DFT results

Crystal & Space group & System & Method & Average volume per atom [Å³/atom] & experimental value \\
\hline
Li3SiF7 & R3 & - & GGA-PBE & 11 & - \\
Cs3ScCl6 & P21/c & - & r²SCAN+rVV10 & 35 & Cs3ScCl6 (Fm-3m): volume 34.44 Å³/atom (293 K, diffraction) \\
CrFe2GaGe2 & Cmmm & - & r²SCAN & 15 & - \\
PbTa2O6 & P63/mcm & - & r²SCAN & 15 & - \\
YCu2Br6 & C2/m & - & r²SCAN+rVV10 & 27 & - \\
Sr2Ca2Bi2O & I4/mmm & - & r²SCAN & 29 & - \\
Tl2CuPdCl6 & P21 & - & r²SCAN+rVV10 & 25 & - \\
Zn2B2O5 & P-1 & no spin & r²SCAN & 10 & - \\
W3Te2Br2 & P-1 & - & r²SCAN+D4 & 26 & - \\
KTaSe3 & P21 & - & r²SCAN & 28 & - \\
Ag2RaSnS4 & I-42m & - & r²SCAN & 26 & - \\
ordered Cs0.5Na0.5ClO4 & R3m & - & HSE & 18 & - \\